Crystal & Symmetry & System & Functional & Remark & Result & experiment \\
\hline
MgRuCuZn & Pmmm, No. 47 & - & r²SCAN & - & formation energy from the elements -0.09 eV per atom & - \\
C$_{4}$H$_{12}$I$_{4}$N$_{2}$ & P-1, No. 2 & - & r2SCAN+D3(BJ) & - & mean atomic volume 14.4 Å³ per atom & volume 14.74 Å³/atom (295 K, diffraction) \\
Ti$_{4}$NbGa$_{3}$ & I4/mmm, No. 139 & - & SG4 & - & formation energy from the elements -0.46 eV per atom & - \\
HfMoS$_{2}$Te$_{2}$ & P-6m2, No. 187 & - & optPBE-vdW & - & formation energy from the elements -0.65 eV per atom & - \\
Ag$_{2}$HgGeSOTe$_{2}$ & P1, No. 1 & +1% isotropic strain within the (001) plane & r²SCAN & doubtful: it relaxed to a cell whose proportions differ from the given one's by over 8% & mean atomic volume 24.5 Å³ per atom & - \\
CsCaBiBr$_{6}$ & P-31m, No. 162 & - & GGA-PBEsol & - & energy relative to the P312 ordering 59.85 meV/atom & - \\
ordered LaHg$_{3}$Si$_{0.5}$Ge$_{0.5}$ & Amm2, No. 38 & keeping the La$_{2}$Zn$_{6}$SiGe lattice & HSE & - & calculated E$_{gap}$ 0.00 eV & - \\
C$_{6}$H$_{5}$BrN$_{2}$ & P-1, No. 2 & P = 1 GPa & rVV10 & - & mean atomic volume 11.2 Å³ per atom & - \\
Ag$_{3}$CuBr$_{8}$ & R-3m, No. 166 & P = 4 GPa & GFN1-xTB (tight binding) & - & mean atomic volume 23.9 Å³ per atom & - \\
HfPtAu$_{7}$ & Imm2, No. 44 & - & SevenNet-0 (machine-learned potential) & - & Hill shear modulus 11.86 GPa; E$_{VRH}$ 34.58 GPa; ν$_{H}$ 0.458; v$_{L}$ (polycrystal) 2.928 km/s; polycrystalline shear wave velocity 0.814 km/s; Debye characteristic temperature from elastic data 105.3 K & - \\
AuRhO$_{2}$ & P6$_{3}$/mmc, No. 194 & - & LDA & - & mean atomic volume 12.2 Å³ per atom & - \\
SrCaCoMoO$_{6}$ & P4$_{2}$/m, No. 84 & - & r²SCAN & - & calculated E$_{gap}$ 0.00 eV & - \\
NbAg$_{3}$ & P4/nmm, No. 129 & - & GGA-PBEsol & - & mean atomic volume 16.8 Å³ per atom & - \\
ordered Ba$_{0.5}$Ca$_{0.5}$LiBi$_{2}$ & Imma, No. 74 & - & PET-OMAD-S (machine-learned potential) & without LO-TO splitting & highest phonon wavenumber at q = 0 (without LO–TO splitting) 323 cm-1 & - \\
CaAl$_{2}$Te$_{4}$ & I422, No. 97 & - & B1WC & - & calculated E$_{gap}$ 2.21 eV & - \\
C8H6CrS4 & P-1 & - & r2SCAN+rVV10 & - & formation energy from the elements 0.26 eV per atom & - \\